Computed values

As measured, FeF3 (R-3c) has a bulk modulus of 12 GPa (powder, high-pressure energy-dispersive X-ray diffraction). Calculations on FeF3 (iron(III) fluoride) [No. 51] with r²SCAN+U yield a bulk modulus of 53 GPa. Calculations on F4 O23 Si8 V9 [No. 2] with r²SCAN+rVV10 yield a bulk modulus of 56 GPa. Calculations on Cu5 Ni1 Pd2 [No. 139] with r²SCAN yield a bulk modulus of 176 GPa. Calculations on NiUO4 [I41md] with r²SCAN+U yield a bulk modulus of 125 GPa. Calculations on Fe4 N4 Na1 [No. 164] with r²SCAN yield a bulk modulus of 122 GPa. With r²SCAN+rVV10, we obtain for Cr4SeS5 [C2] a bulk modulus of 106 GPa. With r²SCAN, we obtain for ThFe2B2 [Cmmm] a bulk modulus of 136 GPa. Calculations on Li7 Nb2 O9 [No. 2] with r²SCAN yield a bulk modulus of 96 GPa.